Ag₃Rb₃Sb₂ (space group R-3m, #166), in the unit cell of Cs₃Ag₃Sb₂ / HSE06 / computed band gap 1.82 eV
PbO₂ (space group C2/m, #12), under an applied pressure of 6 GPa / HSE06 / mean atomic volume 12.5 Å³/atom; vs experimental value: PbO2 (P42/mnm) at ambient pressure: volume 13.88 Å³/atom (diffraction)
In2CCl2 (space group P-3m1) / revTPSS / mean atomic volume 21.2 Å³/atom
PdNb₂ (space group I4/mcm, #140), -1.6% biaxial strain parallel to (001) / r2SCAN / DOS within ~0.2 eV of EF 1.036 states/eV per atom / strain energy per atom 10.09 meV per atom / mean in-plane normal stress in the tension-positive convention -6.061 GPa